Calculated properties

AgBr4Rb in P21/c, monoclinic / r2SCAN+rVV10 / calculated density: 4.42 g/cc / energy relative to competing phases: 58 meV/atom / E_coh: 2.47 eV/atom
MnTaO4 in P-1 / r2SCAN+rVV10 / net magnetic moment μ: 0.00 μB/atom
ordered K0.5Li0.5NiO2 in P21/c, monoclinic / r2SCAN+U / calculated E_gap: 0.68 eV
CsAuC2 in P4/mmm / r2SCAN+rVV10 / ΔHf: 0.17 eV/atom
ThFe4Si4 in I4/mmm / r2SCAN / net magnetic moment μ: 0.00 μB/atom
F3MnNa in P1, triclinic / HSE06 / average volume per atom: 13.5 A^3/atom [lab value: F3MnNa (Pnma): volume 12.76 Å³/atom (diffraction)]
Br3CdRb in Pnma, orthorhombic / an optimally tuned hybrid with spin-orbit coupling / calculated E_gap: 5.87 eV
GeInKTe4 in I-4, tetragonal / r2SCAN / average volume per atom: 38.8 A^3/atom
BaNiO3 in Pm-3m, cubic / r2SCAN+U / calculated density: 6.50 g/cc / energy relative to competing phases: 225 meV/atom / DOS at EF: 0.55 per eV per atom
CeIrPb in P-62m, hexagonal / r2SCAN / shear elastic modulus: 41.6 GPa / Young's modulus of elasticity: 110 GPa
chalcopyrite CuAlS2 in I-42d / DD-r2SCANH with spin-orbit coupling / calculated E_gap: 3.47 eV [lab value: band gap 3.49 eV (300 K, optical)]
Nb4Si3Tc in I4/mcm, tetragonal / r2SCAN / average volume per atom: 15.5 A^3/atom
Au3KSn2 in C2/m, monoclinic / r2SCAN / ΔHf: -0.26 eV/atom
TlAuTe3 in C2/c / DD-r2SCANH with spin-orbit coupling / smallest vertical gap relative to the band gap Eg, both from DD-r2SCANH: 0.33 eV
CsCaYCl6 in P312 / PBE / average volume per atom: 37.6 A^3/atom
AgCaP in P-62m, hexagonal / PBE / average volume per atom: 20.1 A^3/atom [lab value: volume 19.93 Å³/atom (diffraction)]
Cs3F2O6TlV2 in P-3m1, trigonal / HSE06 / calculated E_gap: 4.60 eV
FFe2O4Si in C2/c, monoclinic / r2SCAN+U / net magnetic moment μ: 0.00 μB/atom
Te6Tl3Tm in C2/m, monoclinic / HSE06 (remark: 4f levels left out) / calculated E_gap: 0.00 eV
Al2KO4Tl in P2221, orthorhombic / r2SCAN / calculated density: 5.07 g/cc / E_coh: 5.24 eV/atom
AlHfLu2Re5 in C2/m, monoclinic / r2SCAN / ΔHf: -0.41 eV/atom
RbNaO2 in P63/mmc / r2SCAN / net magnetic moment μ: 0.00 μB/atom
BBeHO3 in P21, monoclinic / HSE06 / calculated minimum vertical gap between the valence and conduction bands: 8.88 eV
AgBS4Si in I-4, tetragonal / r2SCAN / ΔHf: -0.52 eV/atom